With PBE, we obtain for YBa2NbO6 (P4/mmm, tetragonal) a volume per atom of 16 Å3/atom. In experiments on YBa2NbO6 (Fm-3m), the volume is 14.99 Å³/atom (diffraction).
With MACE-MPA-0 (machine-learned potential), we obtain for Co2Ag3Cu (P2/m, monoclinic) (P = 4.5 GPa) a volume per atom of 14 Å3/atom.
With LDA, we obtain for TlTi5Se8 (C2/m, monoclinic) (P = 2 GPa) a volume per atom of 19 Å3/atom. In experiments on TlTi5Se8 (C2/m) at ambient pressure, the volume is 21.22 Å³/atom (diffraction).
With PBE+D3, we obtain for CdHgSSe (P3m1, trigonal) a volume per atom of 27 Å3/atom.
Calculations on Ti2TaVSi4 (Pmmm, orthorhombic) with PET-OMAD-S (machine-learned potential) yield a volume per atom of 14 Å3/atom.
Calculations on TaNb2B2 (P4/mbm, tetragonal) (biaxially strained by +3% in the (001) plane) with r²SCAN yield a volume per atom of 13 Å3/atom.
With EAM (force field), we obtain for CoNi3 (I4/mmm, tetragonal) a volume per atom of 11 Å3/atom.
Calculations on FeBN2 (P-3m1, trigonal) (P = 8 GPa) with rev-vdW-DF2 yield a volume per atom of 9 Å3/atom.
Calculations on CrNbS2O10 (P4) with AM05 yield a volume per atom of 11 Å3/atom.
With AM05, we obtain for PbSi3C4 (P3m1) (+1.5% uniaxial strain along [11-20]) a volume per atom of 12 Å3/atom.
Calculations on ScSbNi2O6 (R3) with PBE+U yield a volume per atom of 11 Å3/atom.
With MACE-MPA-0 (machine-learned potential), we obtain for InAlNSb (P3m1, trigonal) a volume per atom of 22 Å3/atom.
Calculations on HfZrTa2S8 (P2/m, monoclinic) with PBE+D3(BJ) yield a volume per atom of 20 Å3/atom.
Calculations on IrNi3GeSi3 (Pm) with LDA yield a volume per atom of 13 Å3/atom.
Calculations on BaSrZrSnO6 (P4/nmm, tetragonal) with SevenNet-0+D3(BJ) (machine-learned potential) yield a volume per atom of 14 Å3/atom.
Calculations on Hf2Zr3O10 (I4/mmm, tetragonal) (biaxially strained by +2% in the (001) plane) with PET-OMAD-S (machine-learned potential) yield a volume per atom of 11 Å3/atom.